Simulation summary

When the LiAuCuIn(110) surface [F4̄3m, cubic] (film thickness 6.6 Å) is calculated with PBEsol, the density of states N(E) averaged over approximately EF ± 0.2 eV is 0.312 states/eV per atom.
When MgIn₂ [C2/m, monoclinic] is calculated with PBEsol, the density of states N(E) averaged over approximately EF ± 0.2 eV is 0.404 states/eV per atom and the ⟨vF⟩ is 11.64 10⁵ m/s.
When a sheet of Ta2PdS6 [C2/m] (1 layer) is calculated with PBEsol, the electron work function is 5.62 eV.
We ran mBJ on the neutral Mg self-interstitial in MgCd₄ZnSe₆ [Cm, monoclinic] (36-atom host supercell) (remark: doubtful) and found that its calculated largest energy gap near the Fermi level is 1.255 eV.
When substitutional Fe on the Sc site in ScBiO₃ [R3c, rhombohedral] (1/6 substitution) is calculated with PBE (remark: doubtful), the calculated largest energy gap near the Fermi level is 1.207 eV and the calculated HOMO-LUMO gap is 1.207 eV.
We ran PBE on L21 FeCo₂Si and found that its net spin moment is 1.33 μ_B/atom. Experimentally, it has a saturation moment per atom of 1.492 μB (L2_1 Heusler, 5 K, SQUID magnetometry).
When the (11-20) surface of Ag2In [R3m] (9.1 Å film) is calculated with PBE, the calculated band gap is 0.00 eV.
When c-hafnium dioxide is calculated with PBEsol, the calculated band gap is 3.75 eV. As measured, HfO2 (phase not stated) has a band gap of 6.0 eV (gate oxide).
When ordered Si₀.₅Ge₂.₅N₄ [I4̄, tetragonal] is calculated with PBEsol, the bulk modulus B is 203 GPa.
We ran PBEsol on the (11-20) surface of CrMnTe2 [R3m] (8.9 Å film) and found that its density of states N(E) averaged over approximately EF ± 0.2 eV is 0.627 states/eV per atom, its spin polarization near the Fermi level is 10.59 % and its maximum local spin moment is 4.735 μ_B.
We ran r²SCAN on Te5Se7 [P1] and found that its calculated largest energy gap near the Fermi level is 0.411 eV and its calculated HOMO-LUMO gap is 0.411 eV.
When the Sn₄As₃(101̄1) surface [R3̄m, rhombohedral] (film thickness 3.5 Å) is calculated with PBE+D3(BJ) (remark: doubtful), the density of states N(E) averaged over approximately EF ± 0.2 eV is 0.352 states/eV per atom.
We ran PET-OMat-S (machine-learned potential) on Al4As3P [P-43m] and found that its bulk modulus B is 71 GPa.
We ran HSEsol on the Ga₃PAsSb(112̄0) surface [P3m1, trigonal] (film thickness 6.1 Å) and found that its E_vac − E_VBM is 5.44 eV.
We ran MACE-MPA-0 (machine-learned potential) on the ZnSnCTe(112̄0) surface [R3m, rhombohedral] (film thickness 5.7 Å) and found that its surface formation energy is 0.02 J/m².
We ran WC on Sn₃PtSe₇S [Cm, monoclinic] (remark: doubtful: it includes the strain energy of another functional's geometry) and found that its formation energy is -0.38 eV/atom.